1. S11Sb2Ti4 [P3]: QSGW least direct gap by QSGW 0.24 eV
2. AlSiZr [Cmcm], elements: metals: r²SCAN energy of the cheapest swap of two unlike atoms -0.03 eV
3. Li3Zn2Be2Al3S10 [I-42d]: r²SCAN electrons' distance to the next band at their edge 0.29 eV, holes' least distance to the next band, among the states near their edge 0.00 eV, hole mass in the lightest direction 1.40 mₑ, hole mass in the heaviest direction 1.42 mₑ, distance from the holes' edge to the other spin's 0.00 eV, holes' distance to the next band at their edge 0.08 eV
4. K2NiAs2 [Cmcm]: r²SCAN volume 25.5 Å³/atom [observed: volume 26.32 Å³/atom (diffraction)]
5. ZnTa2O6 [P42/mnm]: HSE06 (on a learned potential's structures, which DFT didn't relax again where its forces were small, with any size correction from that potential's own relaxations, and in HSE06's lattice) (remark: here with no correction for the supercell's size) migration barrier for O by vacancies along the easiest path, by HSE06 0.87 eV
6. CuSb3Zr2 [P-4m2]: r²SCAN calculated band gap 0.00 eV
7. Co3Ni2Pt4 [C2/m]: r²SCAN largest atomic moment 2.14 μB, magnetisation 0.89 T, size of the spin polarisation at Fermi level 66 %, lead of parallel spins over the best other order 13 meV per magnetic atom
8. Al3N4Nb [P6_3/mmc]: DD-r²SCANH with spin-orbit coupling calculated band gap 2.58 eV
9. BiISe [P321]: rev-vdW-DF2 formation energy -0.41 eV/atom [observed: BiISe (Pnma): formation enthalpy -103 kJ/mol (at 298 K, by electromotive force measurements)]
10. GdO12Sc3Y2 [Cm]: HSE06 calculated band gap 3.88 eV
11. ThMg2Si2 [P-3m1]: HSE06 calculated band gap 0.00 eV
12. Ac2O3 [P-3m1]: HSE06 magnetic moment 0.00 μB/atom
13. AlNi2Pd4Si5 [Pmc2_1]: r²SCAN density 7.05 g/cm³, cohesive energy 4.92 eV/atom, states at Fermi level 0.25 per eV per atom
14. wurtzite BeO [P6_3mc]: r²SCAN+rVV10 density 3.04 g/cm³, cohesive energy 6.39 eV/atom [observed: density 3.01 g/cm³ (theoretical density), cohesive energy 1183.1 kJ/mol (298 K, enthalpy of atomisation at 298.15 K)]
15. AgBaF6 [R-3m]: r²SCAN formation energy -2.24 eV/atom
16. CGeTa2 [P6_3/mmc], neutral germanium-site vacancy, in the germanium-rich limit: r²SCAN formation energy 1.90 eV